Simulation summary

crystal & space group & system & functional & remark & result & lab value \\
\hline
beta-cristobalite silicon(IV) oxide & I-42d, No. 122 & +0.5% isotropic strain within the (001) plane & BKS (force field) & doubtful & volume 17.0 Å³ per atom & unstrained SiO2 (P3221): volume 12.55 Å³/atom (diffraction) \\
ReMo₂WS₈ & P-6m2 & +2.4% biaxial strain parallel to (0001), zero out-of-plane strain & LDA & - & density of states within about 0.4 eV of the Fermi energy 0.261 states/eV per atom & - \\
trigonal HgSeTeZn & P3m1, No. 156 & +1.5% isotropic strain within the (11-20) plane & Stillinger-Weber (force field) & - & strain energy per atom 3.297 meV/atom; avg. in-plane stress (+ = tension) 1.242 GPa & - \\
orthorhombic Bi$_{2}$La & Cmce, No. 64 & -1% isotropic strain within the (010) plane & PBEsol & - & density of states within about 0.4 eV of the Fermi energy 0.454 states/eV per atom; strain energy per atom 2.381 meV/atom; avg. in-plane stress (+ = tension) -1.123 GPa & - \\
Te & Pmma & - & MACE-MPA-0 (machine-learned potential) & doubtful & Voigt–Reuss–Hill shear modulus 10.09 GPa; Young's modulus E in the Hill approximation 28.02 GPa; elastic stiffness constant C$_{11}$ 74.00 GPa; elastic stiffness constant C$_{12}$ 25.85 GPa; elastic stiffness constant C$_{44}$ 5.12 GPa; VRH Poisson's ratio 0.389 & Te (P3121): Young's modulus 41 GPa; Te (hexagonal, P3121): Poisson's ratio 0.33; Te (trigonal, P3121): shear modulus 16 GPa \\
orthorhombic HfNi$_{4}$Si$_{4}$Zr & Cmmm, No. 65 & under uniaxial strain of -0.5% in the [010] direction & rSCAN & - & density of states within about 0.2 eV of the Fermi energy 0.487 states/eV per atom & - \\
tetragonal Na$_{2}$NbO$_{6}$Ta & P4/mmm, No. 123 & under uniaxial strain of -3% in the [100] direction & PBEsol & - & lattice parameter c 7.926 angstrom; mass density 5.744 g/cc; nearest-neighbor distance averaged over all atoms 2.106 angstrom; smallest first-neighbour distance of niobium 1.914 angstrom; distance from niobium to the furthest atom in its first coordination sphere 1.982 angstrom; strain averaged over the two transverse directions 0.433 % & - \\
trigonal SSeSn & P3m1, No. 156 & +1.6% isotropic strain within the (0001) plane & PBE+D3(BJ) & - & strain energy per atom 4.687 meV/atom; avg. in-plane stress (+ = tension) 1.997 GPa & - \\
trigonal BInN$_{2}$ & P3m1, No. 156 & - & PBEsol & - & volume 10.3 Å³ per atom & - \\
BaSrTi2O6 & Cm & +1.5% biaxial strain in the (001) plane & rigid-ion Morse (force field) & doubtful & strain energy per atom 3.858 meV/atom; avg. in-plane stress (+ = tension) 3.238 GPa & - \\
tetragonal Al$_{4}$Rh & I4/m, No. 87 & using the CoAl$_{4}$ cell parameters & PBEsol & - & nearest-neighbor distance averaged over all atoms 2.653 angstrom; average distance from the Rh site to its 12 nearest neighbors 2.690 angstrom & - \\
monoclinic Ge$_{2}$HfO$_{8}$Si & Pm, No. 6 & -1.6% isotropic strain within the (001) plane & PBEsol & - & volume 9.6 Å³ per atom & - \\
trigonal Al$_{2}$LaO$_{6}$Sc & P-3m1, No. 164 & - & MACE-MPA-0+D3(BJ) (machine-learned potential) & - & elastic stiffness constant C$_{44}$ 124.5 GPa & - \\
arsenious sulfide & - & free-standing 2D crystal, using the As$_{2}$Se$_{3}$ cell parameters & PBE+D3(BJ) & - & electron affinity (EA) 4.89 eV & - \\
cubic Ag$_{2}$MnSn & Fm-3m, No. 225 & using the MnRh$_{2}$Sn cell parameters & r2SCAN+rVV10 & - & density of states within about 0.2 eV of the Fermi energy 0.254 states/eV per atom; average Fermi velocity 9.165 10⁵ m/s; spin polarization ratio near the Fermi energy -28.20 %; maximum local spin moment 3.931 μB & - \\
tetragonal CaMn$_{2}$O$_{6}$Sr & P4/mmm, No. 123 & - & PBEsol & not the ground state; doubtful & density of states within about 0.2 eV of the Fermi energy 0.255 states/eV per atom; spin polarization ratio near the Fermi energy 97.88 % & - \\
tetragonal sodium bismuth disulfide & I4$_{1}$/amd, No. 141 & - & PBE+D3(BJ) & - & energy difference ΔE with respect to the P4/mmm phase -66.78 meV/atom & - \\
orthorhombic ordered Ta$_{0.5}$Nb$_{0.5}$O$_{2}$ & Cmmm, No. 65 & - & PBE & - & volume 12.0 Å³ per atom & - \\
tetragonal ordered ZnSe$_{0.4}$Te$_{0.6}$ & I-4m2, No. 119 & under uniaxial strain of -3% in the [001] direction & Stillinger-Weber (force field) & - & volume 25.9 Å³ per atom & - \\
cubic ordered Al$_{0.25}$In$_{0.75}$P & P-43m, No. 215 & using the AlIn$_{3}$As$_{4}$ cell parameters & r2SCAN & - & hole conductivity effective mass (directional harmonic mean) 0.160 m0 & - \\
trigonal CGe$_{2}$SnTa$_{2}$ & P3m1, No. 156 & - & r2SCAN+rVV10 & - & calculated energy gap 0.00 eV & - \\
triclinic CGe$_{3}$Si$_{6}$Sn$_{2}$ & P1, No. 1 & +2% isotropic strain within the (010) plane & PBEsol & - & volume 21.0 Å³ per atom & - \\
monoclinic AlGa$_{3}$In$_{2}$N$_{6}$ & Pm, No. 6 & +0.75% isotropic strain within the (001) plane & GFN1-xTB (tight binding) & - & strain energy per atom 0.853 meV/atom; avg. in-plane stress (+ = tension) 1.265 GPa & - \\
FeCo3 & P-6m2 & - & WC & - & density of states within about 0.2 eV of the Fermi energy 0.976 states/eV per atom; average Fermi velocity 2.721 10⁵ m/s; spin polarization ratio near the Fermi energy -65.75 %; maximum local spin moment 2.562 μB & - \\
trigonal HgMg$_{2}$O$_{3}$ & P-3m1, No. 164 & - & LDA & - & average electron effective mass 0.22 m0 & - \\
cubic LaP$_{12}$Ru$_{4}$ & Im-3, No. 204 & - & LDA & - & density of states within about 0.4 eV of the Fermi energy 0.226 states/eV per atom & - \\
rhombohedral CCrNW & R3m, No. 160 & - & PBE & - & mass density 11.03 g/cc; nearest-neighbor distance averaged over all atoms 2.036 angstrom; cell length a 3.044 angstrom; lattice parameter c 14.74 angstrom; average distance from the W site to its 6 nearest neighbors 2.164 angstrom & - \\
rhombohedral CoNiSi$_{4}$ & R-3m, No. 166 & under uniaxial strain of -2% in the [11-20] direction & LDA & - & density of states within about 0.4 eV of the Fermi energy 0.207 states/eV per atom & - \\
alpha-CsCl & Pm-3m & +1.5% biaxial strain in the (111) plane, other dimensions held & PBE & - & static ε$_{r}$ 11.8 & unstrained CsCl (Pm-3m): static permittivity 7.2 \\
cubic AlMg & Fd-3m, No. 227 & - & PBEsol & doubtful & energy relative to the R-3m ordering -0.438 meV/atom & - \\
trigonal NbSe$_{8}$Ta$_{2}$W & P3m1, No. 156 & pressurized to 6 GPa & PBE & - & density of states within about 0.4 eV of the Fermi energy 0.520 states/eV per atom & - \\
zinc-blende aluminium arsenide & F-43m, No. 216 & -1% isotropic strain within the (001) plane & PBE & - & wavenumber of the lowest-lying optical phonon at the Brillouin zone centre (negative if imaginary) 350.1 1/cm & - \\